First-principles data

## CsO₆VW (space group Imma, orthorhombic)
PBE+U results
mean atomic volume: 15 A^3/atom

## β-As₂Mg₃
DFT (PBEsol) results
mean atomic volume: 21 A^3/atom
expt.: As2Mg3 (Pn-3m): volume 22.70 Å³/atom (diffraction)

## As₂In₃P (space group C222, orthorhombic)
DFT (PBEsol) results
mean atomic volume: 27 A^3/atom

## CSiV₂ (space group R-3m, rhombohedral), (0001) biaxial strain, ε = +2.25%
SevenNet-l3i5 (machine-learned potential) results
mean atomic volume: 12 A^3/atom

## BeHgTe₄Zn₂ (space group C2, monoclinic)
DFT (PBEsol) results
mean atomic volume: 28 A^3/atom

## TiGeSi (space group F222), -2% uniaxial strain along [001]
PET-OMat-S (machine-learned potential) results
mean atomic volume: 15 A^3/atom

## Co₄GeNi (space group P-6m2, hexagonal), at 7.5 GPa
PET-OMat-S (machine-learned potential) results
mean atomic volume: 11 A^3/atom

## Cu3Au-type Ir₃Ta
r2SCAN meta-GGA results
mean atomic volume: 15 A^3/atom
expt.: volume 14.70 Å³/atom (diffraction)

## HfMoN₅Nb₂Zr (space group Imm2, orthorhombic)
SevenNet-l3i5 (machine-learned potential) results
mean atomic volume: 11 A^3/atom

## cubic SrVO3 (space group Pm-3m), spins ferromagnetic
DFT (PBE) results
mean atomic volume: 12 A^3/atom
expt.: SrVO3 (Pm-3m): volume 11.32 Å³/atom (diffraction)

## CrN₃NbW (space group Imm2, orthorhombic)
DFT (PBEsol) results
mean atomic volume: 10 A^3/atom

## TaTi₂ (space group P3m1, trigonal)
PET-MAD-S 1.6 (machine-learned potential) results
mean atomic volume: 17 A^3/atom

## Cd₄SSe₃ (space group Cm, monoclinic), uniaxially strained by +2% along [010]
AM05 results
mean atomic volume: 28 A^3/atom

## LuO₃Y (space group R-3c, rhombohedral)
MACE-MPA-0 (machine-learned potential) results
mean atomic volume: 14 A^3/atom

## Al₂GaInO₆ (space group R3, rhombohedral), (0001) biaxial strain, ε = +2%
DFT (PBE) results
mean atomic volume: 10 A^3/atom

## B₂MgO₆Ti (space group R-3, rhombohedral), (11-20) biaxial strain, ε = +0.8%
DFT (PBE) results
mean atomic volume: 9 A^3/atom

## hexagonal Mg₂Ni
EAM (force field) results
remark: doubtful: it relaxed to a cell whose proportions differ from the given one's by over 8%
mean atomic volume: 19 A^3/atom
expt.: volume 17.17 Å³/atom (diffraction)

## C₅NNb₈ (space group Cmmm, orthorhombic)
DFT-LDA results
mean atomic volume: 12 A^3/atom

## B₂LuOs₃ (space group P6/mmm, hexagonal), (10-10) biaxial strain, ε = +0.8%
DFT (PBE) results
mean atomic volume: 13 A^3/atom
expt.: unstrained B2LuOs3 (P6/mmm): volume 13.16 Å³/atom (diffraction)

## Si₁₁Sn (space group Cm, monoclinic), at 8 GPa
r2SCAN meta-GGA results
mean atomic volume: 21 A^3/atom

## La₄O₉Y₂ (space group C2/m, monoclinic)
DFT-LDA results
mean atomic volume: 15 A^3/atom

## rhombohedral Al₄C₃, (11-20) biaxial strain, ε = +3%
MACE-MPA-0+D3(BJ) (machine-learned potential) results
mean atomic volume: 12 A^3/atom
expt.: unstrained Al4C3 (R-3m): volume 11.42 Å³/atom (diffraction)

## SiTh (space group P6₃/mmc, hexagonal)
DFT-LDA results
mean atomic volume: 32 A^3/atom
expt.: SiTh (Pnma): volume 24.08 Å³/atom (diffraction)

## Ge₅Si₂Sn (space group P3m1, trigonal), P3m1 chemical order, 10% hetero-pairs
PET-MAD-S 1.6 (machine-learned potential) results
mean atomic volume: 24 A^3/atom